Relaxed structures from a DFT study of interstitial Cu in LiTaO3 (R3c)

They can include metastable forms and reference structures, such as a clean host or a free molecule. Learned potentials proposed many of the starting structures, and made any amorphous part.

A periodic cell (CuLi38O114Ta38, charge +2, atomic moments summing to 1 μB), relaxed in r2SCAN with forces of up to 0.12 eV/Å left:
191
Lattice="7.706 10.3812 4.6005 12.8434 -1.483 -4.6005 -5.1374 11.8642 -4.6005" pbc="T T T"
O 8.363 8.978 -7.542
O 6.154 10.554 -7.532
O 8.595 11.766 -7.532
Li 5.143 8.909 -6.869
Li 10.277 8.894 -6.86
Li 7.709 13.346 -6.415
Ta 10.268 5.934 -6.199
Ta 2.572 10.382 -6.172
Ta 7.709 10.388 -6.182
Ta 10.251 14.84 -6.15
O 12.233 2.966 -5.215
O 9.283 4.607 -5.23
O 6.795 5.716 -5.23
O 11.953 5.697 -5.249
O 4.51 7.468 -5.227
O 9.645 7.458 -5.226
O 1.574 9.062 -5.212
O 6.715 9.076 -5.222
O 11.845 9.065 -5.229
O -0.922 10.186 -5.215
O 4.224 10.173 -5.224
O 9.363 10.179 -5.24
O 1.929 11.916 -5.226
O 7.085 11.917 -5.191
O 12.194 11.925 -5.242
O 4.143 13.498 -5.231
O 9.278 13.507 -5.195
O 6.782 14.606 -5.191
O 11.906 14.617 -5.25
O 9.618 16.363 -5.228
O 11.841 17.956 -5.235
Li 10.27 2.961 -4.61
Li 2.582 7.42 -4.575
Li 7.713 7.412 -4.577
Li 12.842 7.415 -4.576
Li 0.01 11.872 -4.575
Li 5.146 11.864 -4.582
Li 10.281 11.854 -4.571
Li 7.693 16.313 -4.568
Li 12.848 16.312 -4.636
Ta 10.267 0.001 -3.885
Li 12.82 1.491 -3.864
Ta 7.721 4.438 -3.891
Ta 12.798 4.47 -3.887
Ta 0.007 8.901 -3.873
Ta 5.147 8.9 -3.883
Ta 10.284 8.899 -3.884
Ta -2.582 13.282 -3.93
Ta 2.567 13.344 -3.878
Ta 12.846 13.342 -3.881
Ta 10.281 17.812 -3.874
Ta 15.42 17.813 -3.886
Ta 7.702 13.345 -3.792
O -1.958 14.963 -3.062
O 8.644 -0.189 -2.913
O 5.791 1.528 -2.927
O 11.023 1.529 -2.934
O 3.574 3.135 -2.929
O 8.735 3.111 -2.934
O 13.738 3.056 -2.89
O 6.071 4.234 -2.934
O 11.185 4.257 -2.925
O 3.222 5.982 -2.932
O 8.355 5.974 -2.924
O 13.5 5.963 -2.933
O 1.006 7.575 -2.902
O 6.148 7.576 -2.927
O 11.287 7.573 -2.934
O -1.641 8.692 -2.921
O 3.496 8.681 -2.916
O 8.632 8.69 -2.929
O 13.764 8.682 -2.928
O 0.639 10.441 -2.923
O 5.776 10.434 -2.923
O 10.924 10.431 -2.93
O 16.054 10.425 -2.924
O -1.589 12.046 -2.915
O 3.568 12.023 -2.922
O 8.702 12.01 -2.889
O 13.847 12.022 -2.928
O 0.912 13.143 -2.935
O 11.197 13.135 -2.93
O 16.328 13.144 -2.933
O 6.048 13.156 -2.892
O 3.207 14.884 -2.929
O 8.372 14.882 -2.899
O 13.485 14.881 -2.938
O 0.991 16.48 -2.919
O 6.151 16.481 -2.926
O 11.284 16.485 -2.928
O 16.425 16.482 -2.924
O 3.489 17.59 -2.935
O 8.632 17.598 -2.925
O 13.782 17.605 -2.917
O 10.929 19.341 -2.931
Li 7.712 1.484 -2.266
Li -0.007 5.936 -2.3
Li 5.147 5.924 -2.283
Li 10.274 5.94 -2.262
Li 15.423 5.944 -2.285
Li 2.566 10.376 -2.271
Li 7.701 10.37 -2.272
Li 12.849 10.374 -2.272
Li -0.015 14.842 -2.304
Li 5.13 14.843 -2.279
Li 10.294 14.834 -2.276
Li 15.408 14.833 -2.275
Li 7.714 19.283 -2.267
Ta 5.162 2.955 -1.608
Ta 10.277 2.955 -1.575
Ta 2.589 7.422 -1.596
Ta 7.723 7.407 -1.601
Ta 12.848 7.413 -1.58
Ta 17.984 7.419 -1.58
Ta 0.015 11.869 -1.571
Ta 5.12 11.854 -1.572
Ta 10.296 11.854 -1.575
Ta 15.415 11.86 -1.585
Ta 2.551 16.318 -1.596
Ta 7.713 16.332 -1.573
Ta 12.861 16.327 -1.599
Ta 5.155 20.747 -1.601
O 4.53 4.511 -0.652
O 1.904 0.063 -0.636
O 4.11 1.66 -0.638
O 1.58 2.802 -0.62
O 6.792 2.756 -0.628
O 9.646 4.486 -0.623
O 1.644 5.995 -0.61
O 6.709 6.095 -0.618
O 11.84 6.091 -0.629
O 4.228 7.214 -0.624
O 9.36 7.204 -0.628
O 14.496 7.208 -0.629
O 1.923 8.922 -0.615
O 7.065 8.942 -0.631
O 12.207 8.943 -0.624
O 17.359 8.961 -0.623
O 4.122 10.53 -0.623
O 9.284 10.533 -0.624
O 14.419 10.537 -0.624
O 19.583 10.606 -0.613
O 6.776 11.648 -0.627
O 1.65 11.656 -0.62
O 11.939 11.654 -0.621
O 17.067 11.661 -0.624
O 4.476 13.399 -0.634
O 9.649 13.398 -0.635
O 14.778 13.393 -0.628
O 1.565 14.999 -0.627
O 6.698 15.005 -0.632
O 11.848 14.997 -0.635
O 4.217 16.121 -0.637
O 9.365 16.122 -0.629
O 1.935 17.856 -0.628
O 7.067 17.861 -0.621
O 4.142 19.451 -0.623
O 1.651 20.557 -0.625
Li 7.71 13.349 -0.074
Li 7.717 4.443 0.025
Li 5.137 8.906 0.029
Li 10.283 8.894 0.024
Li 15.419 8.896 0.03
Li 20.516 8.897 -0.006
Li 2.562 13.347 0.03
Li 12.856 13.347 0.016
Li 5.144 17.811 0.025
Cu 2.578 4.415 0.108
Ta 10.277 5.927 0.716
Ta 5.168 5.961 0.707
Ta 7.703 10.346 0.688
Ta 2.568 10.375 0.726
Ta 12.855 10.37 0.716
Ta 10.311 14.841 0.684
Ta 5.097 14.866 0.672
O 3.465 5.728 1.647
O 8.378 11.913 1.632
O 6.108 13.485 1.621
O 8.612 14.651 1.62
O 5.794 7.468 1.68
O 10.922 7.468 1.679
O 3.583 9.059 1.678
O 8.714 9.059 1.675
O 13.86 9.057 1.679
O 6.07 10.178 1.681
O 11.205 10.175 1.678
O 5.78 16.354 1.67
Li 7.72 7.416 2.339
Li 5.12 11.853 2.326
Li 10.301 11.872 2.273
Ta 7.669 13.355 2.813

A periodic cell (CuLi38O114Ta38, charge +5), relaxed in r2SCAN with forces of up to 0.10 eV/Å left:
191
Lattice="7.706 10.3812 4.6005 12.8434 -1.483 -4.6005 -5.1374 11.8642 -4.6005" pbc="T T T"
Li 7.728 10.413 -9.157
O 8.366 8.94 -7.524
O 6.144 10.553 -7.533
O 8.633 11.664 -7.528
Li 5.134 8.894 -7.031
Li 10.254 8.879 -6.858
Li 7.711 13.371 -6.891
Ta 10.292 5.923 -6.16
Ta 2.518 10.391 -6.216
Ta 7.738 10.412 -6.216
Ta 10.291 14.849 -6.187
O 4.453 7.447 -5.281
O 6.73 9.029 -5.279
O 4.221 10.209 -5.281
O 12.205 3.012 -5.208
O 9.271 4.606 -5.204
O 6.769 5.718 -5.208
O 11.945 5.709 -5.228
O 9.643 7.449 -5.196
O 1.567 9.069 -5.207
O 11.854 9.063 -5.197
O -0.93 10.178 -5.225
O 9.352 10.159 -5.216
O 1.932 11.917 -5.217
O 7.069 11.897 -5.207
O 12.209 11.899 -5.22
O 4.133 13.522 -5.194
O 9.278 13.505 -5.225
O 6.782 14.622 -5.205
O 11.92 14.607 -5.226
O 9.627 16.361 -5.225
O 11.867 17.904 -5.181
Li 10.278 2.973 -4.558
Li 2.544 7.411 -4.633
Li 7.713 7.393 -4.635
Li 12.819 7.387 -4.56
Li 10.28 11.84 -4.596
Li 0.01 11.877 -4.595
Li 5.145 11.877 -4.631
Li 7.691 16.31 -4.557
Li 12.859 16.27 -4.556
Ta 5.133 8.894 -4.134
Ta 7.694 4.383 -3.925
Ta 12.847 4.451 -3.864
Ta -0.053 8.932 -3.925
Ta 10.27 8.892 -3.863
Ta 2.569 13.342 -3.862
Ta 12.864 13.32 -3.903
Ta -2.564 13.376 -3.902
Ta 7.759 13.367 -3.926
Ta 10.273 0.04 -3.845
Ta 10.233 17.771 -3.845
Ta 15.447 17.769 -3.845
O 8.617 -0.194 -2.924
O 5.78 1.525 -2.913
O 10.93 1.547 -2.908
O 3.571 3.127 -2.915
O 8.714 3.123 -2.914
O 13.867 3.126 -2.935
O 6.059 4.231 -2.922
O 11.21 4.245 -2.906
O 3.231 5.977 -2.875
O 8.323 5.974 -2.913
O 13.493 5.992 -2.925
O 1.011 7.594 -2.912
O 6.115 7.645 -2.926
O 11.297 7.582 -2.911
O -1.653 8.679 -2.914
O 3.562 8.671 -2.925
O 8.613 8.706 -2.875
O 13.812 8.683 -2.911
O 0.631 10.427 -2.924
O 5.728 10.369 -2.926
O 10.912 10.425 -2.916
O 16.076 10.405 -2.924
O -1.571 12.021 -2.912
O 3.559 12.001 -2.875
O 8.712 12.029 -2.924
O 13.85 12.004 -2.935
O 0.921 13.134 -2.915
O 6.069 13.116 -2.911
O 11.194 13.139 -2.912
O 16.322 13.116 -2.934
O -1.916 14.889 -2.935
O 3.191 14.887 -2.91
O 8.341 14.881 -2.915
O 13.49 14.861 -2.928
O 16.424 16.448 -2.907
O 0.98 16.517 -2.911
O 6.123 16.483 -2.904
O 11.265 16.455 -2.924
O 3.467 17.585 -2.925
O 8.6 17.587 -2.908
O 13.772 17.572 -2.932
O 10.898 19.322 -2.934
Li 5.174 5.916 -2.496
Li 2.533 10.348 -2.489
Li 7.692 10.417 -2.512
Li 7.724 1.471 -2.256
Li -0.025 5.913 -2.274
Li 10.296 5.916 -2.274
Li 15.381 5.892 -2.269
Li 10.267 14.849 -2.257
Li 15.429 14.805 -2.29
Li 5.132 14.852 -2.272
Li 7.675 19.268 -2.289
Li 12.829 10.374 -2.245
Li 0.004 14.819 -2.246
Ta 7.718 7.319 -1.662
Ta 2.479 7.445 -1.662
Li 5.137 8.896 -1.711
Ta 5.208 11.919 -1.661
Ta 5.169 2.912 -1.63
Ta -0.034 2.976 -1.563
Ta 10.266 2.982 -1.56
Ta 12.845 7.377 -1.564
Ta 15.418 11.833 -1.587
Ta -0.063 11.857 -1.63
Ta 10.298 11.913 -1.63
Ta 2.594 16.33 -1.563
Ta 7.689 16.294 -1.559
Ta 12.854 16.261 -1.616
Ta 5.106 20.763 -1.587
Ta 17.979 7.411 -1.363
O 4.443 4.53 -0.654
O 14.525 7.187 -0.651
O 9.26 10.477 -0.655
O 1.702 11.675 -0.655
O 1.933 0.05 -0.625
O 4.134 1.656 -0.618
O 1.634 2.736 -0.627
O 6.767 2.766 -0.596
O 9.626 4.521 -0.627
O 1.61 6.12 -0.605
O 6.67 6.09 -0.63
O 11.832 6.095 -0.606
O 9.301 7.229 -0.607
O 12.22 8.941 -0.627
O 17.278 8.942 -0.582
O 1.938 8.969 -0.632
O 14.396 10.543 -0.625
O 19.511 10.516 -0.648
O 6.795 11.628 -0.627
O 11.904 11.647 -0.619
O 17.06 11.652 -0.625
O 4.493 13.335 -0.606
O 9.627 13.372 -0.597
O 14.761 13.382 -0.624
O 1.552 15.008 -0.626
O 6.676 14.971 -0.627
O 11.826 14.992 -0.615
O 4.211 16.094 -0.607
O 9.334 16.095 -0.594
O 7.059 17.839 -0.605
O 1.92 17.88 -0.649
O 4.13 19.433 -0.623
O 1.673 20.602 -0.581
O 4.32 7.463 -0.541
O 6.78 8.904 -0.539
O 4.303 10.315 -0.541
Li 2.502 4.433 0.01
Li 7.734 4.439 0.041
Li 10.317 8.844 0.006
Li 15.367 8.898 0.045
Li 12.818 13.346 0.006
Li 2.587 13.406 0.009
Li 7.693 13.373 0.042
Li 5.141 17.78 0.043
Cu 5.134 8.895 0.485
Ta 5.093 5.793 0.63
Ta 7.842 10.409 0.63
Ta 2.468 10.482 0.631
Ta 10.262 5.932 0.737
Ta 12.808 10.368 0.698
Ta 5.135 14.817 0.737
Ta 10.27 14.827 0.737
O 5.749 7.55 1.632
O 3.662 9.036 1.631
O 5.992 10.101 1.632
O 3.494 5.752 1.678
O 10.901 7.477 1.666
O 8.677 9.045 1.679
O 13.83 9.057 1.674
O 11.176 10.174 1.667
O 8.318 11.867 1.69
O 6.147 13.487 1.676
O 8.622 14.597 1.69
O 5.776 16.338 1.694
Li 7.748 7.405 2.331
Li 5.117 11.903 2.332
Li 10.276 11.87 2.356

A periodic cell (CuLi38O114Ta38, charge +4, atomic moments summing to 0.9 μB), relaxed in r2SCAN:
191
Lattice="7.706 10.3812 4.6005 12.8434 -1.483 -4.6005 -5.1374 11.8642 -4.6005" pbc="T T T"
Li 7.713 10.373 -9.161
O 8.349 8.948 -7.532
O 6.157 10.55 -7.526
O 8.653 11.672 -7.512
Li 5.154 8.9 -6.92
Li 10.253 8.884 -6.891
Li 7.68 13.34 -6.869
Ta 10.287 5.91 -6.192
Ta 2.565 10.416 -6.176
Ta 7.744 10.408 -6.207
Ta 10.223 14.807 -6.169
O 12.238 3.016 -5.251
O 11.911 14.628 -5.267
O 9.289 4.593 -5.217
O 6.808 5.718 -5.217
O 11.948 5.708 -5.232
Li 2.566 7.412 -5.169
O 9.642 7.438 -5.216
O 4.513 7.458 -5.23
O 11.834 9.037 -5.24
O 1.552 9.073 -5.236
O 6.723 9.061 -5.223
O -0.934 10.197 -5.238
O 4.213 10.185 -5.219
O 9.369 10.15 -5.225
O 1.918 11.936 -5.221
O 7.077 11.91 -5.224
O 12.214 11.894 -5.23
O 4.138 13.506 -5.218
O 9.284 13.506 -5.222
O 6.798 14.602 -5.238
O 9.645 16.359 -5.196
O 11.839 17.964 -5.185
Li 10.238 2.913 -4.591
Li 7.737 7.392 -4.617
Li 12.801 7.4 -4.594
Li 0.004 11.908 -4.61
Li 5.132 11.868 -4.573
Li 10.278 11.85 -4.565
Li 7.703 16.305 -4.579
Li 12.853 16.308 -4.578
Ta 5.216 8.919 -3.955
Ta -0.077 8.964 -3.974
Ta 10.274 -0.009 -3.886
Ta 7.737 4.445 -3.881
Ta 12.778 4.355 -3.941
Ta 10.306 8.86 -3.915
Ta 7.683 13.339 -3.861
Ta -2.553 13.374 -3.903
Ta 2.562 13.369 -3.88
Ta 12.845 13.35 -3.894
Ta 15.421 17.78 -3.87
Ta 10.277 17.792 -3.798
O 10.919 1.547 -2.954
O 3.312 5.938 -2.979
O 13.755 5.917 -3.019
O 0.926 7.51 -2.985
O 11.343 7.527 -2.969
O 13.869 12.021 -2.956
O -1.918 14.943 -2.967
O 3.478 17.57 -2.959
O 8.631 -0.211 -2.927
O 5.792 1.532 -2.908
O 3.584 3.121 -2.931
O 8.737 3.123 -2.929
O 13.842 3.113 -2.938
O 6.082 4.222 -2.922
O 11.228 4.278 -2.901
O 8.343 5.978 -2.911
O 6.113 7.581 -2.914
O -1.654 8.683 -2.933
O 8.635 8.684 -2.935
O 13.777 8.686 -2.924
O 3.473 8.765 -2.945
O 0.653 10.389 -2.917
O 5.777 10.43 -2.928
O 10.932 10.388 -2.918
O 16.087 10.405 -2.901
O -1.556 12.026 -2.936
O 3.58 12.044 -2.926
O 8.717 12.017 -2.938
O 0.931 13.123 -2.91
O 6.053 13.138 -2.909
O 11.199 13.114 -2.939
O 16.326 13.126 -2.919
O 3.209 14.892 -2.925
O 8.341 14.875 -2.929
O 13.485 14.877 -2.938
O 0.953 16.465 -2.893
O 6.144 16.469 -2.939
O 11.264 16.465 -2.871
O 16.419 16.466 -2.916
O 8.631 17.598 -2.874
O 13.768 17.574 -2.927
O 10.928 19.314 -2.87
Li -0.087 5.868 -2.369
Li 5.237 5.868 -2.392
Li 2.578 10.481 -2.368
Li 7.718 1.493 -2.274
Li 7.706 10.406 -2.293
Li 12.869 10.401 -2.274
Li 5.127 14.828 -2.276
Li 10.274 14.805 -2.331
Li 15.417 14.822 -2.284
Li 7.694 19.286 -2.33
Li 10.289 5.933 -2.249
Li -0.012 14.819 -2.244
Ta 2.546 7.38 -2.05
Li 15.429 5.945 -1.756
Ta 0.024 2.902 -1.63
Ta 10.278 2.94 -1.572
Ta 5.147 2.985 -1.584
Ta 18.006 7.393 -1.565
Ta 7.742 7.46 -1.63
Ta 12.854 7.464 -1.563
Ta 10.292 11.802 -1.617
Ta -0.035 11.859 -1.618
Ta 5.116 11.856 -1.584
Ta 15.398 11.883 -1.564
Ta 2.596 16.314 -1.569
Ta 7.675 16.289 -1.577
Ta 12.877 16.292 -1.576
Ta 5.084 20.773 -1.615
O 11.856 6.091 -0.664
O 1.936 0.063 -0.627
O 4.146 1.663 -0.615
O 1.658 2.748 -0.638
O 6.789 2.783 -0.612
O 4.489 4.528 -0.633
O 9.652 4.497 -0.646
O 1.666 6.095 -0.635
O 6.645 6.133 -0.646
O 9.342 7.204 -0.629
O 14.487 7.193 -0.592
O 7.051 8.95 -0.636
O 12.196 8.926 -0.618
O 17.339 8.937 -0.643
O 4.11 10.513 -0.632
O 9.255 10.529 -0.636
O 14.39 10.541 -0.64
O 19.552 10.542 -0.629
O 1.643 11.555 -0.645
O 11.921 11.641 -0.628
O 17.053 11.64 -0.632
O 6.767 11.65 -0.621
O 4.472 13.38 -0.613
O 9.623 13.361 -0.634
O 14.764 13.395 -0.614
O 1.559 14.999 -0.639
O 6.685 14.968 -0.623
O 11.854 14.97 -0.632
O 4.221 16.103 -0.616
O 9.343 16.081 -0.632
O 7.041 17.837 -0.635
O 1.939 17.854 -0.639
O 4.132 19.446 -0.627
O 1.644 20.556 -0.622
O 4.044 7.285 -0.527
O 1.925 8.727 -0.517
Li 2.591 4.398 -0.024
Li 7.77 4.446 -0.021
Li 5.151 8.937 0.023
Li 10.271 8.898 0.043
Li 15.409 8.904 0.025
Li 7.67 13.325 -0.017
Li 12.855 13.344 0.027
Li 2.54 13.384 0.009
Li 5.129 17.782 0.027
Cu 2.564 7.383 0.616
Ta 10.254 14.726 0.63
Ta 5.242 5.904 0.687
Ta 10.282 5.926 0.708
Ta 7.672 10.369 0.688
Ta 12.856 10.404 0.737
Ta 2.572 10.46 0.717
Ta 5.124 14.802 0.723
O 3.39 5.962 1.592
O 6.017 10.151 1.647
O 5.783 7.454 1.67
O 10.905 7.466 1.662
O 3.481 8.94 1.653
O 8.686 9.059 1.678
O 13.856 9.065 1.668
O 11.195 10.17 1.663
O 8.354 11.903 1.66
O 6.151 13.502 1.681
O 8.652 14.632 1.681
O 5.765 16.346 1.677
Li 7.712 7.388 2.336
Li 10.304 11.846 2.316
Li 5.149 11.857 2.363

A periodic cell (CuLi16O48Ta16, charge +3, atomic moments summing to 1.9 μB), relaxed in r2SCAN with forces of up to 0.29 eV/Å left:
81
Lattice="5.1374 -8.8982 0 -5.1374 -8.8982 0 -5.1374 -2.9661 -9.201" pbc="T T T"
Li -5.12 -11.846 -9.168
Li -2.543 -16.256 -9.137
Li -10.219 -11.873 -9.136
Li -2.594 -7.406 -9.143
Ta -5.122 -5.918 -8.685
Ta -5.137 -14.776 -8.424
Ta -7.645 -10.361 -8.427
Ta -2.574 -10.402 -8.421
O -4.178 -19.5 -7.469
O -4.096 -16.104 -7.471
O -1.558 -15.05 -7.502
O -4.462 -13.264 -7.462
O -6.674 -11.701 -7.462
O -4.216 -10.566 -7.458
O -1.937 -8.831 -7.47
O -4.117 -7.162 -7.505
O -4.536 -4.424 -7.503
O -6.758 -14.979 -7.418
O -1.582 -11.701 -7.42
O -7.012 -8.85 -7.433
Li -7.729 -13.303 -6.964
Li -5.078 -8.848 -6.952
Li -2.539 -13.38 -6.941
Li 0.029 -8.876 -6.845
Ta -2.578 -16.279 -6.18
Ta -5.12 -11.847 -6.165
Ta 0.056 -11.826 -6.179
Ta -2.548 -7.442 -6.185
Li -5.103 -5.89 -6.245
O -3.543 -17.598 -5.186
O -3.16 -14.737 -5.204
O -6.116 -13.192 -5.172
O -3.456 -12.036 -5.166
O -5.787 -10.307 -5.177
O -0.614 -10.33 -5.188
O -3.583 -8.709 -5.194
O -0.927 -7.603 -5.18
O -3.464 -3.188 -5.189
O -0.852 -13.319 -5.144
O -5.977 -7.421 -5.141
O -3.396 -5.908 -5.143
Li -5.088 -14.845 -4.572
Li 2.55 -10.362 -4.572
Li -2.538 -10.324 -4.564
Cu 0.02 -14.817 -4.082
Ta -2.594 -13.265 -3.874
Ta -5.147 -8.957 -3.876
Ta 0.017 -8.881 -3.873
Ta -2.47 -4.423 -3.874
O -1.645 -17.982 -2.904
O -1.501 -14.646 -2.861
O -4.161 -13.555 -2.879
O 0.929 -13.582 -2.859
O -1.882 -11.786 -2.909
O -4.114 -10.174 -2.885
O 1.018 -10.205 -2.895
O -1.628 -9.079 -2.893
O 0.673 -7.351 -2.9
O -4.501 -7.319 -2.864
O -1.544 -5.773 -2.903
O -1.934 -2.924 -2.878
Li -5.116 -11.843 -2.355
Li -2.543 -16.3 -2.279
Li 0.016 -11.845 -2.266
Li -2.548 -7.381 -2.278
Ta 2.529 -10.35 -1.564
Ta -2.506 -10.323 -1.564
Ta 0.036 -5.976 -1.567
Ta 0.012 -14.813 -1.349
O -0.647 -4.399 -0.653
O -3.529 -11.697 -0.649
O 1.561 -11.679 -0.581
O -0.899 -10.563 -0.564
O -3.177 -8.819 -0.582
O 1.934 -8.829 -0.569
O -0.982 -7.248 -0.568
O 1.664 -6.14 -0.573
O -0.907 -1.643 -0.644
O -0.961 -16.175 -0.504
O -0.672 -13.284 -0.506
O -3.458 -6.084 -0.505

A periodic cell (CuLi16O48Ta16, charge +3, atomic moments summing to 1.8 μB), relaxed in r2SCAN with forces of up to 0.57 eV/Å left:
81
Lattice="5.1374 -8.8982 0 -5.1374 -8.8982 0 -5.1374 -2.9661 -9.201" pbc="T T T"
Li -7.677 -16.285 -9.18
Li -2.608 -16.303 -9.185
Li -5.123 -11.903 -9.177
Ta -7.651 -10.356 -8.534
Ta -2.624 -10.345 -8.531
Ta -5.147 -5.999 -8.535
Ta -5.143 -14.831 -8.357
O -4.238 -19.409 -7.572
O -1.623 -11.756 -7.571
O -4.419 -4.425 -7.573
O -4.123 -16.148 -7.452
O -6.793 -15.051 -7.456
O -1.608 -15.031 -7.502
O -4.503 -13.286 -7.459
O -6.733 -11.672 -7.495
O -4.234 -10.591 -7.524
O -1.938 -8.887 -7.504
O -7.053 -8.836 -7.525
O -4.128 -7.271 -7.523
Li -5.151 -17.731 -6.922
Li -7.648 -13.368 -6.906
Li -2.622 -13.395 -6.936
Li -5.139 -8.901 -6.848
Ta 0.001 -11.872 -6.572
Ta -2.523 -16.354 -6.18
Ta -5.135 -11.81 -6.174
Ta -2.628 -7.44 -6.177
O -3.552 -17.63 -5.183
O -3.154 -14.752 -5.234
O -6.193 -13.159 -5.227
O -0.925 -13.099 -5.179
O -3.517 -12.052 -5.172
O -0.612 -10.449 -5.179
O -5.793 -10.309 -5.209
O -3.587 -8.761 -5.204
O -0.929 -7.682 -5.226
O -6.037 -7.621 -5.2
O -3.219 -5.903 -5.188
O -3.605 -3.144 -5.182
Li -5.142 -14.827 -4.719
Li -7.685 -10.368 -4.59
Li -2.591 -10.37 -4.6
Li -5.133 -5.956 -4.583
Ta -2.636 -13.399 -3.907
Cu -0.001 -11.86 -3.928
Ta -5.142 -8.898 -3.858
Ta -0.017 -8.819 -3.904
Ta -2.501 -4.478 -3.899
O 0.85 -13.401 -2.957
O -1.756 -11.833 -2.958
O 0.902 -10.359 -2.953
O -1.66 -18.032 -2.91
O -1.577 -14.642 -2.905
O -4.232 -13.538 -2.907
O -4.106 -10.211 -2.904
O -1.62 -9.107 -2.904
O 0.672 -7.365 -2.911
O -4.512 -7.339 -2.915
O -1.578 -5.797 -2.908
O -1.941 -2.938 -2.915
Li -2.54 -16.336 -2.3
Li -5.134 -11.823 -2.306
Li -2.608 -7.429 -2.304
Li 0.002 -11.858 -1.708
Ta -0.025 -14.817 -1.57
Ta -2.545 -10.376 -1.573
Ta 2.563 -10.413 -1.572
Ta -0.003 -5.937 -1.587
O -3.569 -11.721 -0.662
O 1.908 -8.849 -0.665
O -3.484 -6.127 -0.657
O -1.019 -16.138 -0.632
O -0.616 -13.298 -0.555
O 1.548 -11.683 -0.555
O -0.936 -10.614 -0.551
O -3.188 -8.848 -0.628
O -0.983 -7.266 -0.613
O 1.641 -6.116 -0.612
O -0.664 -4.415 -0.62
O -0.935 -1.711 -0.625
Li -5.135 -8.899 -0.403

A periodic cell (CuLi16O48Ta16, charge +2, atomic moments summing to 1 μB), relaxed in r2SCAN with forces of up to 0.33 eV/Å left:
81
Lattice="5.1374 -8.8982 0 -5.1374 -8.8982 0 -5.1374 -2.9661 -9.201" pbc="T T T"
Li -0.013 -11.857 -9.155
Li -5.136 -11.83 -9.165
Li -2.574 -7.419 -9.151
Cu -2.551 -16.237 -8.695
Ta -5.18 -14.787 -8.47
Ta -7.736 -10.402 -8.47
Ta -2.571 -10.379 -8.473
Ta -5.107 -5.891 -8.4
O -4.233 -19.443 -7.497
O -4.089 -16.117 -7.459
O -6.763 -15.05 -7.48
O -4.481 -13.284 -7.512
O -6.705 -11.658 -7.487
O -1.566 -11.693 -7.485
O -4.219 -10.575 -7.494
O -1.917 -8.85 -7.495
O -7.094 -8.789 -7.482
O -4.126 -7.267 -7.5
O -4.465 -4.364 -7.487
O -1.552 -14.958 -7.296
Li -7.686 -13.33 -6.979
Li -5.143 -8.889 -6.874
Li -2.574 -13.309 -6.81
Li 0.01 -8.873 -6.85
Ta -5.107 -11.826 -6.176
Ta -0.043 -11.832 -6.16
Ta -2.563 -7.467 -6.16
Ta -2.564 -16.291 -5.98
O -6.125 -13.2 -5.248
O -1.012 -13.14 -5.16
O -3.491 -12.061 -5.176
O -5.779 -10.328 -5.189
O -0.646 -10.307 -5.17
O -3.569 -8.758 -5.174
O -0.933 -7.623 -5.171
O -3.242 -5.893 -5.241
O -3.489 -3.119 -5.222
O -3.557 -17.636 -5.106
O -3.262 -14.768 -5.108
O -6.05 -7.613 -5.104
Li -0.011 -14.803 -4.548
Li -2.557 -10.38 -4.535
Li 2.584 -10.366 -4.535
Li -0.036 -5.939 -4.529
Ta -2.571 -4.436 -4.065
Ta -2.594 -13.306 -3.821
Ta -5.102 -8.92 -3.834
Ta -0.031 -8.909 -3.812
O -1.633 -18.049 -2.868
O -1.571 -14.655 -2.892
O 0.975 -13.582 -2.9
O -1.911 -11.796 -2.862
O -4.127 -10.246 -2.855
O -1.671 -9.094 -2.858
O -4.492 -7.393 -2.869
O 0.608 -7.345 -2.864
O -1.579 -5.694 -2.892
O -1.983 -2.968 -2.877
O -4.215 -13.499 -2.816
O 0.971 -10.219 -2.828
Li -0.003 -11.902 -2.329
Li -2.568 -7.39 -2.284
Li 2.556 -7.42 -2.265
Li -0.037 -2.944 -2.252
Ta -0.042 -14.835 -1.587
Ta 2.591 -10.366 -1.57
Ta -0.005 -5.942 -1.563
Li -2.626 -4.556 -1.617
Ta -2.58 -10.392 -1.538
O -1.021 -16.156 -0.6
O -0.615 -13.295 -0.591
O 1.678 -11.836 -0.553
O -3.574 -11.709 -0.561
O -0.905 -10.58 -0.573
O -3.218 -8.853 -0.559
O 1.92 -8.864 -0.582
O -1.022 -7.231 -0.582
O -3.477 -6.111 -0.649
O 1.623 -6.122 -0.57
O -0.93 -1.709 -0.56
O -0.818 -4.416 -0.542
